lanthanum aluminum germanide (LaAlGe) (I41md), +2.4% (001) biaxial strain; r²SCAN; D(E) averaged from about 0.2 eV below to about 0.2 eV above EF: 0.253 states/eV per atom; Drude ħω_p (ab-plane component): 2.059 eV; basal-plane ρλ: 56.14 10⁻¹⁶ Ω m²; strain energy Es: 10.38 meV/atom; average in-plane normal stress (+ tensile, − compressive): 2.703 GPa
bcc columbium, pressurized to 8 GPa; r²SCAN; D(E) averaged from about 0.2 eV below to about 0.2 eV above EF: 1.418 states/eV per atom; average electron speed at the Fermi level: 6.002 10⁵ m/s
GeHf2 (I4/mcm); r²SCAN; D(E) averaged from about 0.2 eV below to about 0.2 eV above EF: 0.352 states/eV per atom
Al2AsP (R-3m); WC; D(E) averaged from about 0.2 eV below to about 0.2 eV above EF: 0.313 states/eV per atom; average electron speed at the Fermi level: 7.149 10⁵ m/s
HfC (Fm-3m), on the lattice of TaC; GGA-PBEsol; D(E) averaged from about 0.2 eV below to about 0.2 eV above EF: 0.137 states/eV per atom; direction-averaged Drude plasma frequency: 3.601 eV; directionally averaged resistivity–mean free path product: 27.18 10⁻¹⁶ Ω m²
nickel trialuminide (NiAl3) (R-3m); DFT-LDA; D(E) averaged from about 0.2 eV below to about 0.2 eV above EF: 0.311 states/eV per atom; average electron speed at the Fermi level: 6.798 10⁵ m/s
C15 ScAl2 (Fd-3m); DFT-LDA; D(E) averaged from about 0.2 eV below to about 0.2 eV above EF: 0.613 states/eV per atom
rock-salt YAs (Fm-3m); r²SCAN; D(E) averaged from about 0.2 eV below to about 0.2 eV above EF: 0.077 states/eV per atom
Al3PN2 (P3m1); TPSS; D(E) averaged from about 0.2 eV below to about 0.2 eV above EF: 0.113 states/eV per atom
ScSe (Fm-3m), on the lattice of ScS; GGA-PBEsol; D(E) averaged from about 0.2 eV below to about 0.2 eV above EF: 0.474 states/eV per atom; average electron speed at the Fermi level: 7.853 10⁵ m/s; modulus of rigidity (Hill average): 63.02 GPa; isotropic Young's modulus in the Voigt–Reuss–Hill (VRH) scheme: 167.2 GPa; elastic stiffness constant C11: 400.3 GPa; elastic stiffness constant C12: 40.58 GPa
GeNbTi (P3m1); vdW-DF-cx; D(E) averaged from about 0.2 eV below to about 0.2 eV above EF: 0.764 states/eV per atom; average electron speed at the Fermi level: 2.917 10⁵ m/s
CuSn3 (P4/mmm); GGA-PBE; D(E) averaged from about 0.2 eV below to about 0.2 eV above EF: 0.448 states/eV per atom
rock-salt cadmium(II) selenide; GGA-PBEsol (remark: doubtful); D(E) averaged from about 0.2 eV below to about 0.2 eV above EF: 0.205 states/eV per atom
B19 IrW, +1.5% (001) biaxial strain; r²SCAN; D(E) averaged from about 0.2 eV below to about 0.2 eV above EF: 0.589 states/eV per atom; average electron speed at the Fermi level: 5.976 10⁵ m/s; direction-averaged Drude plasma frequency: 6.512 eV; directionally averaged resistivity–mean free path product: 7.809 10⁻¹⁶ Ω m²; strain energy Es: 15.27 meV/atom; average in-plane normal stress (+ tensile, − compressive): 10.69 GPa
CsCl-type HgLu (Pm-3m); r2SCAN+SOC; D(E) averaged from about 0.2 eV below to about 0.2 eV above EF: 0.520 states/eV per atom; average electron speed at the Fermi level: 6.533 10⁵ m/s
AuInSb (P4/nmm); r²SCAN (remark: doubtful); D(E) averaged from about 0.2 eV below to about 0.2 eV above EF: 0.332 states/eV per atom
shandite-type Ni3Sn2S2 (R-3m); PW91; D(E) averaged from about 0.2 eV below to about 0.2 eV above EF: 0.555 states/eV per atom
In3La (Pm-3m); r²SCAN; D(E) averaged from about 0.2 eV below to about 0.2 eV above EF: 0.457 states/eV per atom
NiAs-type IrSn, +0.8% (0001) biaxial strain; DFT-LDA; D(E) averaged from about 0.2 eV below to about 0.2 eV above EF: 0.418 states/eV per atom; average electron speed at the Fermi level: 7.501 10⁵ m/s
Ti (P6/mmm); DFT-LDA; D(E) averaged from about 0.2 eV below to about 0.2 eV above EF: 0.961 states/eV per atom; average electron speed at the Fermi level: 2.457 10⁵ m/s; energy with respect to the hexagonal close-packed structure: -22.28 meV/atom
fcc platinum; LDA (VWN); D(E) averaged from about 0.2 eV below to about 0.2 eV above EF: 1.785 states/eV per atom; average electron speed at the Fermi level: 4.321 10⁵ m/s; direction-averaged Drude plasma frequency: 8.908 eV; directionally averaged resistivity–mean free path product: 3.446 10⁻¹⁶ Ω m²; vs lab value: plasma energy = 5.15 eV (fcc, optical)
fcc iridium (Fm-3m), +3% (001) biaxial strain, out-of-plane dimension fixed; optB86b-vdW; D(E) averaged from about 0.2 eV below to about 0.2 eV above EF: 1.051 states/eV per atom; average electron speed at the Fermi level: 7.095 10⁵ m/s; direction-averaged Drude plasma frequency: 9.907 eV; Drude ħω_p (ab-plane component): 9.970 eV; ωp ∥ c: 9.782 eV; directionally averaged resistivity–mean free path product: 3.849 10⁻¹⁶ Ω m²; vs lab value: Ir (Fm-3m): product of resistivity and mean free path = 3.8 10⁻¹⁶ Ω m² (film, 295 K, by Fuchs' model, Fuchs-Sondheimer fit of resistivity against thickness)
B2 CaPd; GGA-PBE; D(E) averaged from about 0.2 eV below to about 0.2 eV above EF: 0.394 states/eV per atom; average electron speed at the Fermi level: 6.578 10⁵ m/s; modulus of rigidity (Hill average): 21.11 GPa; isotropic Young's modulus in the Voigt–Reuss–Hill (VRH) scheme: 56.24 GPa; elastic stiffness constant C11: 75.64 GPa; elastic stiffness constant C12: 45.80 GPa
Al2Si2Sr (P-3m1); r²SCAN; D(E) averaged from about 0.2 eV below to about 0.2 eV above EF: 0.090 states/eV per atom
antifluorite dimagnesium stannide (Fm-3m), -1.5% (001) biaxial strain; optB88-vdW; D(E) averaged from about 0.2 eV below to about 0.2 eV above EF: 0.071 states/eV per atom; strain energy Es: 3.189 meV/atom; average in-plane normal stress (+ tensile, − compressive): -1.391 GPa
AlNbRu2 (P4/mmm); BLYP; D(E) averaged from about 0.2 eV below to about 0.2 eV above EF: 0.204 states/eV per atom; average electron speed at the Fermi level: 5.299 10⁵ m/s
W2RhAl5 (P4/mmm); GGA-PBE; D(E) averaged from about 0.2 eV below to about 0.2 eV above EF: 0.663 states/eV per atom
C2NbTa (P4/mmm); GGA-PBEsol; D(E) averaged from about 0.2 eV below to about 0.2 eV above EF: 0.330 states/eV per atom; average electron speed at the Fermi level: 8.658 10⁵ m/s; modulus of rigidity (Hill average): 209.2 GPa; isotropic Young's modulus in the Voigt–Reuss–Hill (VRH) scheme: 519.0 GPa; elastic stiffness constant C11: 593.7 GPa; elastic stiffness constant C12: 253.0 GPa
CuRu3 (P-6m2); GGA-PBEsol; D(E) averaged from about 0.2 eV below to about 0.2 eV above EF: 0.712 states/eV per atom; average electron speed at the Fermi level: 5.192 10⁵ m/s; modulus of rigidity (Hill average): 134.7 GPa; isotropic Young's modulus in the Voigt–Reuss–Hill (VRH) scheme: 347.9 GPa; elastic stiffness constant C11: 518.0 GPa; elastic stiffness constant C12: 183.8 GPa
CaGa (Cmcm); PBE+D3(BJ); D(E) averaged from about 0.2 eV below to about 0.2 eV above EF: 0.453 states/eV per atom; average electron speed at the Fermi level: 5.590 10⁵ m/s
HfN2Zr (R-3m), in the unit cell of ZrTiN2; DFT-LDA; D(E) averaged from about 0.2 eV below to about 0.2 eV above EF: 0.274 states/eV per atom; average electron speed at the Fermi level: 9.890 10⁵ m/s
NiRuSi2 (P4/mmm); SCAN; D(E) averaged from about 0.2 eV below to about 0.2 eV above EF: 0.283 states/eV per atom; average electron speed at the Fermi level: 5.345 10⁵ m/s